Simulation summary

We ran GGA-PBE on stannite Cu2CdSnSe4 (space group I-42m, No. 121) (+3% (001) biaxial strain, out-of-plane dimension fixed) (remark: doubtful) and found that its E(ε) − E(0) is 12.82 meV per atom and its avg. in-plane stress (+ = tension) is 3.112 GPa.
We ran PET-OMAD-S (machine-learned potential) on ordered Sc0.25In0.375Al0.375N (space group Cmm2, No. 35) (sheared by +0.75% between the [100] and [001] axes) and found that its E(ε) − E(0) is 0.184 meV per atom and its shear stress component is 0.593 GPa.
When Ga3AlO6 (space group R3) (+1.5% biaxial strain in the (0001) plane) is calculated with GFN1-xTB (tight binding), the E(ε) − E(0) is 4.224 meV per atom and the avg. in-plane stress (+ = tension) is 4.307 GPa.
When Bi2FeAlO6 (space group P4/mmm) is calculated with GGA-PBEsol, the density of states within about 0.2 eV of the Fermi energy is 0.306 states/eV per atom and the spin polarization near the Fermi level is -58.44 %.
We ran GGA-PBEsol on Co3PdSi4 (space group R3, No. 146) (pressurized to 12 GPa) and found that its atomic volume is 11 Å³ per atom.
We ran GGA-PBE on Ir and found that its atomic volume is 14 Å³ per atom. When it is measured, the volume is 14.15 Å³/atom (diffraction).
When RbFeBO3 (space group P212121, No. 19) is calculated with PBE+U, the total magnetic moment per atom is 0.0 μ_B/atom.
We ran MACE-MPA-0 (machine-learned potential) on LiLa2ZnIn2 (space group P-6m2, No. 187) and found that its formation energy from the elements is -0.4 eV/atom.